According to HSE12s, cubic Tl4SbBi3 [P-43m] has a calculated band gap of 0.00 eV.
According to DFT (r2SCAN), CaHgCl2 [R-3m] (+3.38% shear strain between [0001] and [11-20]) has a calculated band gap of 3.40 eV.
At the vdW-DF-C09 level, tetragonal Cu4Pd [I4/m] (uniaxial strain ∥ [001]: +0.75%) shows a calculated band gap of 0.00 eV.
According to optB88-vdW, TiMoTaSe6 [P3m1] has a calculated band gap of 0.00 eV.
At the vdW-DF3-opt2 level, tetragonal InRh3 [I4/mmm] (using the Pd3In cell parameters) shows a calculated band gap of 0.00 eV.
Experimentally, SnS2 (4-layer polytype, P63mc) at ambient pressure has a band gap of 2.22 eV (optical absorption). According to r²SCAN0, 4H-tin disulfide (under 3 GPa pressure) has a calculated band gap of 2.73 eV.
At the SCAN level, K2MgZnSTe2 [Cm] (on the lattice of K2ZnCdSTe2) shows a calculated band gap of 2.45 eV.
At the GW (G₀W₀@r²SCAN) level, CdH4O2Br2 [C2/m] shows a calculated band gap of 5.71 eV.